Na2BiInTe4 [R-3m] / r2SCAN+rVV10 / shear modulus: 20 GPa / Young's modulus: 49 GPa
tetragonal Mg4NiRh6As6 [I-4m2] / DFT-r2SCAN / shear modulus: 68 GPa / Young's modulus: 176 GPa
triclinic Cs2PtTe2S [P-1] / r2SCAN+rVV10 / shear modulus: 7 GPa / Young's modulus: 19 GPa
tetragonal Ag3TaS4 [I-42m] / DFT-r2SCAN / shear modulus: 9 GPa / Young's modulus: 25 GPa
Hf2Ta3C5 [C2/m] / DFT-r2SCAN / shear modulus: 222 GPa / Young's modulus: 534 GPa
rhombohedral Na6BaTi8O20 [R-3] / r2SCAN+U / shear modulus: 39 GPa / Young's modulus: 103 GPa
hcp Zn [P63/mmc] / r2SCAN+rVV10 / shear modulus: 47.6 GPa / Young's modulus: 121 GPa [experiment: shear modulus = 36 GPa (hcp, polycrystal), Young's modulus = 100 GPa (hexagonal, 293 K)]
SrLaAl2O5F [Cmcm] / DFT-r2SCAN / shear modulus: 119 GPa / Young's modulus: 293 GPa
NaYZn2S4 [P-3m1] / r2SCAN+rVV10 / shear modulus: 30 GPa / Young's modulus: 78 GPa
tetragonal Ca2YMg2Ge2O8(AsO4) [I41/acd] / DFT-r2SCAN / shear modulus: 75 GPa / Young's modulus: 190 GPa
rhombohedral Li24Hf12AsN23 [R3] / DFT-r2SCAN / shear modulus: 112 GPa / Young's modulus: 260 GPa
tetragonal NaNb8In [P4/nmm] / r2SCAN+rVV10 / shear modulus: 20 GPa / Young's modulus: 56 GPa
rhombohedral K4AgBiTe [R3m] / r2SCAN+rVV10 / shear modulus: 6 GPa / Young's modulus: 15 GPa
orthorhombic LaNi4Ga [Cmmm] / DFT-r2SCAN / shear modulus: 59 GPa / Young's modulus: 155 GPa
monoclinic Li5Ag5Sc6In4O20 [C2/m] / DFT-r2SCAN / shear modulus: 38 GPa / Young's modulus: 102 GPa
orthorhombic chrome carbide / DFT-r2SCAN / shear modulus: 166 GPa / Young's modulus: 401 GPa [experiment: shear modulus = 182 GPa (polycrystal, ultrasonic interferometry), Young's modulus = 370 GPa (orthorhombic)]
orthorhombic WMoB2 [Pmc21] / DFT-r2SCAN / shear modulus: 154 GPa / Young's modulus: 402 GPa
orthorhombic GaCrO4 [Cmcm] / r2SCAN+U / shear modulus: 55 GPa / Young's modulus: 142 GPa
cubic Mn4Ir7Ge6 [Im-3m] / DFT-PBEsol / shear modulus: 83 GPa / Young's modulus: 220 GPa
VSbO5 [Pnna] / DFT-r2SCAN / shear modulus: 39 GPa / Young's modulus: 97 GPa
orthorhombic CsAg2I3 [Pnma] / r2SCAN+rVV10 / shear modulus: 6 GPa / Young's modulus: 16 GPa
trigonal Li13MgScZr6N14 [P3] / DFT-r2SCAN / shear modulus: 118 GPa / Young's modulus: 277 GPa
tetragonal Ta3Ni4Pt2 [I4/mmm] / DFT-r2SCAN / shear modulus: 77 GPa / Young's modulus: 210 GPa
orthorhombic ReCoSi [Pnma] / DFT-r2SCAN / shear modulus: 148 GPa / Young's modulus: 381 GPa